Calculated properties

zinc-blende AlAs (110) surface (F$\bar{4}$3m, No. 216), 6.1 Å film by DFT-PBEsol -> calculated bandgap 0.23 eV [lab value: bulk AlAs (F-43m): band gap = 2.23 eV]
YNbO4 (P21) by rSCAN -> calculated bandgap 2.96 eV [lab value: YNbO4 (monoclinic fergusonite, C2/c): band gap = 4.55 eV (powder, UV-vis diffuse reflectance)]
diamond (C) by PBEsol0 -> calculated bandgap 6.16 eV [lab value: band gap = 5.5 eV (diamond, bulk)]
GeSi3 (P21/m), (010) surface, 7.8 Å film, hydrogen-capped by DFT-HSE06 -> calculated bandgap 2.36 eV